First-principles data

Ca2SnTeO6 (space group C2/m, #12), +0.5% biaxial strain in the (001) plane; DFT-PBE; strain energy per atom: 0.338 meV/atom; half-trace of the in-plane stress tensor (compression negative): 0.992 GPa
Te2SeO9 (space group P-3m1, #164), at 16 GPa; DFT-PBE (remark: doubtful); cell parameter a: 5.176 Å; lattice parameter c: 6.339 Å; avg. NN distance rNN: 1.801 Å; min. Se–1NN distance: 1.759 Å; longest Se–X distance (X = first-shell neighbor): 1.759 Å
CdZn3O4 (space group P3m1, #156), +4.5% uniaxial strain along [0001], other dimensions held; HSE06@PBE; calculated energy band gap: 1.6 eV [measured: CdZn3O4 (alloy, P63mc): band gap 2.46 eV (film, near-band-edge luminescence)]
WMoTe4 (space group P-6m2, #187), +4.5% biaxial strain in the (0001) plane, other dimensions held; GW (G0W0@LDA); calculated energy band gap: 0.7 eV
Co5PdNi (space group Cm, #8), +2% biaxial strain in the (001) plane, other dimensions held; DFT-PBE; total magnetic moment per atom: 1.4 Bohr magnetons per atom
Sr2GaMnO5F (space group Pmmm); DFT-r2SCAN (remark: not the ground state); total magnetic moment per atom: 0.3 Bohr magnetons per atom
TaVO5 (space group I4mm, #107); r2SCAN+rVV10 (remark: doubtful: it includes the strain energy of another functional's geometry); enthalpy of formation: -2.6 eV atom⁻¹
CuAu-ordered Ga2PAs (space group P-4m2, #115), +0.5% uniaxial strain along [001]; HSE06@PBE; calculated lowest direct band-gap energy E_dir: 1.906 eV [measured: GaP0.5As0.5 (alloy, F-43m): smallest direct gap 2.04 eV (polycrystal, 1e+17 carriers per cm³, 300 K, electroreflectance)]